First-principles data

## W2Ir3Ru3 [P-3m1, No. 164]
LDA results
cell volume per atom: 13.9 Å3/atom

## ordered MgS0.6Se0.4 [Cm, No. 8]
SevenNet-0 (machine-learned potential) results
cell volume per atom: 24.6 Å3/atom

## CO2 [P42/mnm], at 4 GPa
PBEsol+D3 results
cell volume per atom: 11.0 Å3/atom
experiment: CO2 (Pa-3) at ambient pressure: volume = 14.82 Å³/atom (150 K, diffraction)

## WHf3S4Se4 [R3m, No. 160]
r²SCAN results
cell volume per atom: 23.1 Å3/atom